Computed values

* molybdenum monophosphide (P-6m2), +2.4% shear strain between [11-20] and [0001]: PET-MAD-S 1.6 (machine-learned potential) energy relative to the unstrained cell 3.973 meV/atom, shear stress 3.666 GPa
* IrMo3N (Pm-3m): PET-OMat-S (machine-learned potential) lowest optical phonon at the zone centre (negative if imaginary) -71.23 cm⁻¹
* CuLiSe (P63/mmc): HSE06 calculated band gap 1.68 eV
* AgAl3Cu2 (P-3m1): r2SCAN density 6.205 g/cm³, mean distance to the nearest neighbour 2.585 Å, lattice constant a 4.298 Å, lattice constant c 5.285 Å, mean distance from the Ag site to its 8 nearest neighbours 2.671 Å
* InNaSe2 (I-42d): SCAN0 calculated band gap 3.24 eV
* NbSe4W (Cm): r2SCAN+rVV10 volume 21.3 Å³ per atom
* CeCoRu (Imma): PBEsol volume 15.8 Å³ per atom
* AsSnTe3 (P21/m): HSE06 (remark: doubtful: it includes the strain energy of another functional's geometry) energy of formation -0.06 eV per atom
* ZrTiMoO6 (Cm), on the lattice of HfZrMoO6: r2SCAN largest spin moment on one atom 1.656 μB
* Pb3Si3Sn2 (Amm2): revTPSS density of states within about 0.2 eV of the Fermi level 0.155 states/eV per atom
* BaSr2Ti3O9 (P4/mmm), +1% biaxial strain in the (100) plane: PBEsol (remark: without LO-TO splitting) top optical phonon 735 cm⁻¹
* CHg2 (Fm-3m): LDA (VWN) density of states within about 0.2 eV of the Fermi level 0.355 states/eV per atom, mean Fermi velocity 4.498 10⁵ m/s
* CoPS (P21/c): PBEsol volume 13.0 Å³ per atom
* AuGaHg2Te4 (I-42m): PET-OMat-S (machine-learned potential) lowest optical phonon at the zone centre (negative if imaginary) 22.04 cm⁻¹
* UBC (Cmcm), +1.6% biaxial strain in the (001) plane: PET-OMat-S (machine-learned potential) (remark: without LO-TO splitting) top optical phonon 921 cm⁻¹
* Br2ClCs2IPd (Pm): PBEsol (remark: without LO-TO splitting) top optical phonon 302 cm⁻¹
* Ge4STe3 (R3m), -0.5% biaxial strain in the (0001) plane: r2SCAN volume 26.4 Å³ per atom
* MoNTa (P4/nmm): PET-OMat-S (machine-learned potential) volume 12.5 Å³ per atom [observed: volume = 12.34 Å³/atom (diffraction)]
* SrNi2In2 (C2/m): r2SCAN volume 21.4 Å³ per atom
* AcNaPb2S4 (Fmmm): HSE06 lattice constant a 8.435 Å, lattice constant b 8.437 Å, lattice constant c 12.01 Å, density 6.162 g/cm³, mean distance to the nearest neighbour 2.977 Å
* AlGaNSb (Pmc21): r2SCAN lattice constant a 3.714 Å, lattice constant b 6.557 Å, lattice constant c 6.044 Å, density 5.245 g/cm³, mean distance to the nearest neighbour 2.132 Å
* Ag3HfPt2Sc2 (Amm2), at 10 GPa: HSE06 calculated band gap 0.00 eV
* AsBePSn (Cc): r2SCAN volume 21.0 Å³ per atom
* AgSc2AlO5 (P3m1): AK13 calculated band gap 1.00 eV
* GdGe2MnRu (I-4m2): PET-OMat-S (machine-learned potential) energy of formation -0.56 eV per atom
* Ni2Sc7Te2 (Imm2), -3% uniaxial strain along [100]: HSE06 density of states within about 0.4 eV of the Fermi level 0.577 states/eV per atom, energy relative to the unstrained cell 6.833 meV/atom, uniaxial stress, positive in tension -3.518 GPa
* Ag5Au7O16Sb4 (P2): r2SCAN (remark: doubtful) energy of formation -0.56 eV per atom
* CdSnTe2 (P-4m2): HSE06 calculated band gap 0.44 eV
* As4BeMgSi2 (I-4), -3% biaxial strain in the (001) plane, other dimensions held: mBEEF hole mass (harmonic mean over directions) 0.301 m_e, energy relative to the unstrained cell 21.64 meV/atom, mean in-plane stress, positive in tension -5.798 GPa
* BiCsInTl (R3m): PBEsol volume 39.3 Å³ per atom
* ReS6V2 (Cm), +0.75% uniaxial strain along [010]: HSEsol+SOC calculated band gap 0.00 eV
* HgPRu2 (Cmcm): PBEsol energy of formation -0.20 eV per atom